AlGa2Pd2Y (space group P-3m1, trigonal) was studied in optB88-vdW, where its enthalpy of formation equals -0.8 eV atom⁻¹.
ordered MoSe1.75S0.25 (space group Cm, monoclinic) (constrained to the Zr4Se7S lattice) was studied in r²SCAN+rVV10, where its average nearest-neighbor distance ⟨d_NN⟩ equals 2.531 angstrom and its avg. NN distance at the Mo site (6 neighbors) equals 2.632 angstrom.
HfO8PbSr4 (space group P2/m, monoclinic) was studied in DFT-LDA, where its theoretical direct band gap equals 1.976 eV.
Within r2SCAN meta-GGA, IrMoO6Ru (space group P3m1, trigonal) (biaxial ε_∥ = +1%, (0001) plane) (remark: without LO-TO splitting) is found to have a top zone-centre optical mode of 618 cm-1.
Within DFT (PBEsol), Cs2NaTaTe4 (space group I-42m, tetragonal) is found to have a C33 of 28.31 GPa, a C44 of 2.97 GPa, a maximum zone-centre phonon frequency ω_max of the modelled cell of 212.6 cm-1, a Poisson's ratio ν_H in the Hill approximation of 0.335, a v_L (polycrystal) of 1.974 km s⁻¹ and a v_t (polycrystal) of 0.984 km s⁻¹.
Within HSE06 hybrid DFT, Ag2BGaO4 (space group I-4, tetragonal) (biaxial ε_∥ = +1.5%, (001) plane) (remark: without LO-TO splitting) is found to have a top zone-centre optical mode of 883 cm-1.
AlCr6GaN2 (space group Fm-3m, cubic) was studied in PBEsol+DMFT, where its maximum long-time d-shell magnetic moment in the paramagnetic phase equals 0.712 μB, its largest instantaneous d-electron local moment equals 2.138 μB and its quasiparticle mass enhancement 1/Z equals 1.747.
Within r2SCAN meta-GGA, GaAsO4 (space group Cmmm) (on the lattice of AlAsO4) is found to have a total (electronic + ionic) dielectric constant of 12.
GeO4Ti (space group Cc, monoclinic) (biaxial ε_∥ = +1%, (100) plane) was studied in SevenNet-0 (machine-learned potential) (remark: without LO-TO splitting), where its top zone-centre optical mode equals 985 cm-1.
Within HSE06 hybrid DFT, AgAl2Au2La (space group P-3m1, trigonal) (constrained to the SrAu2AgAl2 lattice) is found to have a theoretical electronic band gap of 0.0 eV.
Ti3Se (space group R-3c) was studied in DFT-LDA, where its density of electronic states g(E) within roughly 0.2 eV on either side of the Fermi level equals 1.301 states/eV per atom, its C11 equals 171.1 GPa, its C12 equals 115.3 GPa, its C13 equals 97.07 GPa, its C33 equals 140.9 GPa and its C44 equals 0.60 GPa.
Experimentally, O2Si (P41212) has a volume of 14.35 Å³/atom (diffraction). α-cristobalite O2Si (space group P41212, tetragonal) was studied in non-SCC DFTB (tight binding), where its cell volume per atom equals 14 Å³/atom.
BiGaInN (space group Pmn21, orthorhombic) (constrained to the InGaNSb lattice) was studied in DFT (PBEsol), where its wavenumber of the lowest-lying optical phonon at the Brillouin zone centre (negative if imaginary) equals 27.94 cm-1.
AlAu2GaS4 (space group I-4, tetragonal) was studied in OFR2, where its m_h* (harmonic average over directions) equals 0.322 mₑ.
gamma-InSe (space group R3m) (-1% biaxial strain in the (0001) plane) was studied in r²SCAN+D3(BJ), where its cell volume per atom equals 29 Å³/atom.
Within DFT-LDA, Zr4PtGe (space group I422) is found to have an enthalpy of formation of -0.8 eV atom⁻¹.
Within r²SCAN+SOC, Bi4Sc7Zr (space group I-42m, tetragonal) is found to have a theoretical electronic band gap of 0.0 eV.
Within MS2, CrB-type SiY (uniaxially strained by -4.5% along [010]) is found to have a density of electronic states g(E) within roughly 0.2 eV on either side of the Fermi level of 0.501 states/eV per atom and a mean carrier speed at the Fermi energy of 4.563 10⁵ m/s.
CaIr2Zr2 (space group I4/mmm, tetragonal) (+3% equibiaxial strain in (001), other strain components zero) was studied in DFT-LDA, where its theoretical electronic band gap equals 0.0 eV.
Within r²SCAN+rVV10, Mo4NbV (space group P-3m1, trigonal) is found to have a cell volume per atom of 15 Å³/atom.
Al2Cs2SSb2 (space group C2/m, monoclinic) was studied in DFT (PBEsol), where its v_t (polycrystal) equals 1.870 km s⁻¹ and its Θ_D (elastic) equals 192.3 K.
Within HSE06 hybrid DFT, CsF6RbTe (space group P3, trigonal) (+1% equibiaxial strain in (0001), other strain components zero) is found to have a theoretical direct band gap of 6.277 eV.
Mg2Zn2SeTe3 (space group P-4m2) (+0.75% shear strain between [100] and [001]) was studied in DFT (PBEsol), where its elastic strain energy equals 0.092 meV atom⁻¹ and its shear stress τ equals 0.142 GPa.
Within QSGW, Au2KNaS2 (space group Amm2, orthorhombic) is found to have a theoretical electronic band gap of 3.8 eV.
Within PET-MAD-S 1.6 (machine-learned potential), H4La4S2SeTe (space group C2/m, monoclinic) (+2.4% equibiaxial strain in (001), other strain components zero) is found to have an elastic strain energy of 11.70 meV atom⁻¹ and an average of the two in-plane principal stresses (tension taken as positive) of 3.676 GPa.
Cs2F5Mo (space group P4/mmm, tetragonal) was studied in DFT (PBEsol) (remark: not the ground state), where its cell volume per atom equals 22 Å³/atom.
Measurements on AuMg (Pm-3m) find a volume of 17.48 Å³/atom (diffraction). B2 AuMg was studied in DFT (PBEsol), where its cell volume per atom equals 17 Å³/atom.
Within WC, Au2NiGa (space group P4/mmm) (on the lattice of Ir2NiGa) is found to have a net magnetic moment μ of 0.0 Bohr magnetons per atom.
Within HSE06 hybrid DFT, B2CdO6Si (space group R-3, rhombohedral) (remark: without LO-TO splitting) is found to have a top zone-centre optical mode of 1281 cm-1.
BeS (space group P4/nmm, tetragonal) was studied in HSE06+BSE, where its n(589 nm) with excitonic effects equals 2.369.
Within SevenNet-0 (machine-learned potential), Li4Sr3Ge2N6 (space group C2/m) is found to have an enthalpy of formation of -0.6 eV atom⁻¹.
LiMgNaS2 (space group P3m1, trigonal) was studied in HSE06 hybrid DFT, where its theoretical direct band gap equals 3.994 eV.